Compound  Space group  Method  Bulk modulus [GPa]  expt.
NaBaBr3  Pnma, orthorhombic  r2SCAN  22  -
Ag2Au3Ga  C2/c  r2SCAN  120  -
Ni2GaAl2  P-3m1, trigonal  r2SCAN  147  -
Cr2Rh4Ga7  R-3m, rhombohedral  r2SCAN  156  -
NaYSi2O  R-3m, rhombohedral  r2SCAN  37  -
Cs6InO3  C2/m  r2SCAN+rVV10  4  -
bismuth ferrite  Pna2_1, orthorhombic  r2SCAN+U  75  BiFeO3 (R3c): bulk modulus 100 GPa (powder, synchrotron XRD in a diamond anvil cell at room temperature)
Tl2In2Ga2Te9  P-4  r2SCAN+rVV10  25  -
Sc8Sb2TeSeI8  P2/m  r2SCAN  19  -
rhombohedral yttrium oxyfluoride  R-3m, rhombohedral  r2SCAN  146  -
SrCa2GeS4  Cm  r2SCAN+rVV10  52  -
A15 Mo3Re  -  r2SCAN  298  -
ZnInPS  R3m  r2SCAN  69  -
HfMo  Pm-3m, cubic  r2SCAN  168  -
LaThSc2Sb4  R-3m, rhombohedral  r2SCAN  68  -
Sc5Si9  Amm2  PBEsol  103  -